DFT results

Q: What does optB88-vdW give for Se1 Te1 Zr1 (#156)?
A: The volume is 28.9 Å³ per atom.

Q: What does LDA give for aluminum oxide (Al2O3) (#160) (uniaxially strained by +2.4% along [0001])?
A: The volume is 9.0 Å³ per atom.
When unstrained Al2O3 (R-3c) is measured, the volume is 8.50 Å³/atom (diffraction).

Q: What does PBE give for C1 Hf2 N2 Zr1 (#5) (-1.2% equibiaxial strain in (001))?
A: The volume is 11.9 Å³ per atom.

Task: estimate the PBEsol result for ZnNi2O4 spinel (non-spin-polarized).
Answer: volume 9.7 Å³ per atom

Q: What does SevenNet-l3i5 (machine-learned potential) give for C7 Si5 (#8) (+1% equibiaxial strain in (010))?
A: The volume is 11.1 Å³ per atom.

Task: estimate the PBE result for scandium tantalate (ScTaO4) (#36) (under 3 GPa).
Answer: volume 12.5 Å³ per atom

Q: What does PBE give for intermetallic NbMn (#65)?
A: The volume is 14.6 Å³ per atom.

Task: estimate the MACE-MPA-0 (machine-learned potential) result for intermetallic NbIr2 (#181) (under 4.5 GPa).
Answer: volume 15.7 Å³ per atom

Q: What does PET-MAD-S 1.6 (machine-learned potential) give for gallium aluminum nitride (Ga2AlN3) (#71) (uniaxially strained by -2% along [100])?
A: The volume is 8.9 Å³ per atom.

Q: What does PBEsol give for hafnium tungsten nitride (HfWN2) (#187) (+1.5% equibiaxial strain in (0001))?
A: The volume is 10.8 Å³ per atom.

Q: What does PBE+D3(BJ) give for hexagonal gallium phosphide (+3% equibiaxial strain in (11-20))?
A: The volume is 21.6 Å³ per atom.
As measured, unstrained GaP (F-43m) has a volume of 20.24 Å³/atom (diffraction).

Task: estimate the PET-OMAD-S (machine-learned potential) result for 2H delafossite copper indium oxide (under 8 GPa).
Answer: volume 12.9 Å³ per atom
Measurements on CuInO2 (R-3m) at ambient pressure find a volume of 13.60 Å³/atom (diffraction).

Task: estimate the vdW-DF-cx result for Lu1 O7 Sc1 Si2 (#5) (under 2 GPa).
Answer: volume 11.8 Å³ per atom

Task: estimate the LDA result for lithium nickel chloride (Li6NiCl8) (#225).
Answer: volume 16.1 Å³ per atom

Task: estimate the PBEsol result for As1 Ga3 Sb2 (#156).
Answer: volume 26.6 Å³ per atom

Task: estimate the PET-OMAD-S (machine-learned potential) result for ordered PbCd1.5Zn0.5Se3 (#123) (under 2 GPa).
Answer: volume 23.1 Å³ per atom